Crystal	Symmetry	observed	Method	Remark	Result
Rb2Be5F12	C222	-	r2SCAN+rVV10	-	formation energy from the elements -3.39 eV atom⁻¹
Y2Be2O5	Cc	-	DFT (r2SCAN)	-	rigidity modulus 87 GPa; modulus of elasticity in tension 222 GPa
ZrAs	Fm-3m	ZrAs (P63/mmc): volume = 20.16 Å³/atom (diffraction)	DFT (PBE)	-	cell volume per atom 20.4 Å3/atom
Sr(OH)2·2H2O	Cm	-	r2SCAN+rVV10, with faces that a learned potential relaxed and DFT didn't	-	E_f (5 nm NP, from slabs relaxed by MLIP, not DFT) -1.445 eV atom⁻¹
WSBr	F-43m	-	hybrid DFT (HSE06)	-	calculated smallest valence-to-conduction band separation at the same k-point 1.93 eV
Ba2ScGaS5	Ima2	-	DFT (r2SCAN)	-	formation energy from the elements -1.97 eV atom⁻¹
PbGeF6	R-3m	-	DFT (PBE)	-	ρ_calc 6.01 g/cm³; cohesive energy per atom 4.13 eV atom⁻¹
MoBr3	Pmmn	volume = 28.70 Å³/atom (298 K, diffraction)	r2SCAN+rVV10	-	cell volume per atom 28.4 Å3/atom
LiO2	R-3m	-	DFT (r2SCAN)	the magnetic order is undecided	largest local moment 0.32 Bohr magnetons; saturation magnetisation μ_0M_s 0.00 T; abs((N_↑ − N_↓)/(N_↑ + N_↓)) at E_F 0.0 %; energy by which FM order is favored over the best competing order -2 meV per magnetic atom
KNaSe	P-62m	-	r2SCAN+rVV10	-	ρ_calc 2.84 g/cm³; signed distance to the hull of all other phases (positive above) 32 meV per atom; cohesive energy per atom 2.87 eV atom⁻¹
YZn3N3	P63/mmc	-	hybrid DFT (HSE06)	-	calculated smallest valence-to-conduction band separation at the same k-point 1.83 eV; ρ_calc 6.28 g/cm³; signed distance to the hull of all other phases (positive above) 3 meV per atom
Ba3NiO5	I4/mcm	-	r2SCAN+U	-	formation energy from the elements -2.23 eV atom⁻¹